DFT results

Formula, Symmetry, System, Theory, Remark, Result, experiment
cubic perovskite CsCaBr₃, -, -, TASK, -, calculated energy band gap 6.52 eV, -
orthorhombic Te₂MoO₉, No. 65, -, HSE06@PBE, -, "calculated direct gap Eg,dir 2.999 eV", -
A-La₂O₃, -, +4.5% [11̄00]/[112̄0] shear strain, GGA-PBEsol, without LO-TO splitting, ω_max(Γ) 440 cm-1, "unstrained La2O3 (P-3m1): highest zone-centre phonon = 408 cm⁻¹ (single crystal, Raman spectroscopy)"
monoclinic ScTaO₄, No. 4, "+4.5% equibiaxial strain in (100), other strain components zero", HSE, -, "calculated direct gap Eg,dir 4.785 eV", -
cubic AlCNi₃, No. 221, -, SCAN, -, electronic DOS in a window of about ±0.2 eV centered on the Fermi energy 0.385 states/eV per atom, -
ReMoTe₄, -, nanosheet, WC, -, electronic DOS in a window of about ±0.2 eV centered on the Fermi energy 0.370 states/eV per atom, -
TiNbCo4, R-3m, -, WC, -, electronic DOS in a window of about ±0.4 eV centered on the Fermi energy 1.424 states/eV per atom, -
monoclinic Al₁₃Os₄, No. 12, uniaxial strain ∥ [100]: -0.75%, PET-OMat-S (machine-learned potential), -, E_strained − E_unstrained 0.547 meV/atom; axial stress under uniaxial loading (tensile positive) -1.516 GPa, -